Simulation summary

SrHg in Pm3̄m, cubic, Ag substitutional on Hg (Ag(Hg)), 1 in every 16 substituted / DFT-PBE / electronic density of states near the Fermi level (within about 0.4 eV) 0.710 states/eV per atom
L10 NiFe in P4/mmm / DFT-r2SCAN / electronic density of states near the Fermi level (within about 0.4 eV) 0.565 states/eV per atom / spin polarization near the Fermi level -52.74 % / largest on-site spin moment 2.882 Bohr magnetons; vs expt.: NiFe (alloy, Fm-3m): ordered moment = 2.6 μB (for Fe, neutron diffuse scattering)